Simulation summary

WTaSiC3 [P3m1] by TM → volume 12.3 Å^3/atom
SnGe5Si2 [R3m] by r²SCAN → volume 23.6 Å^3/atom
Pb3ZnTe4 [R3m] by r²SCAN → volume 41.1 Å^3/atom
L12 zirconium trialuminide [Pm-3m] by r2SCAN-L → volume 16.9 Å^3/atom [measured: ZrAl3 (I4/mmm): volume = 17.34 Å³/atom (diffraction)]
Pd5Pt [P4/mmm] by r²SCAN → volume 15.0 Å^3/atom
NiAl3 [Cmcm] by HSE → volume 14.4 Å^3/atom
AlZn2Pd3 [Cmmm] by HSE → volume 14.2 Å^3/atom
V4Mo3 [R-3m] by r²SCAN → volume 14.2 Å^3/atom
Y2TeS [P6_3/mmc] by BEEF-vdW → volume 25.1 Å^3/atom
PNO [Cc] by vdW-DF3-opt2 → volume 12.5 Å^3/atom
Ge9C [R3m], +0.8% axial strain in the [0001] direction by r2SCAN+rVV10 → volume 20.6 Å^3/atom
SnSSe [Cc] by PET-MAD-S 1.6 (machine-learned potential) → volume 29.9 Å^3/atom
NiCuP [F-43m] by PET-OMat-S (machine-learned potential) → volume 12.8 Å^3/atom
alpha-Bi2SeO5 [Aem2] by r2SCAN+D3(BJ) → volume 15.8 Å^3/atom [measured: volume = 15.91 Å³/atom (293 K, diffraction)]
RuTiCN [Pmm2] by r2SCAN+SOC → volume 9.8 Å^3/atom
SrAgBr6 [P-1] by SOGGA → volume 33.9 Å^3/atom
TiNbMoZn [P4mm] by GGA-PBEsol → volume 15.6 Å^3/atom
Be4HgS5 [I-4m2] by PET-MAD-S 1.6+D3(BJ) (machine-learned potential) → volume 16.1 Å^3/atom
AlGaOs [I4mm] by r²SCAN → volume 13.9 Å^3/atom
Al2RhRu2Ti [Cmmm] by HSE → volume 13.5 Å^3/atom
V3S2 [I4/mmm], at 6 gigapascals by r2SCAN+rVV10 → volume 13.5 Å^3/atom
Al3CuIrMo [P2/m] by SevenNet-0 (machine-learned potential) → volume 17.0 Å^3/atom
AgPdY2 [P4/mmm] by optB88-vdW → volume 22.7 Å^3/atom
Sr3OTe2 [P-3m1] by SevenNet-l3i5 (machine-learned potential) → volume 30.5 Å^3/atom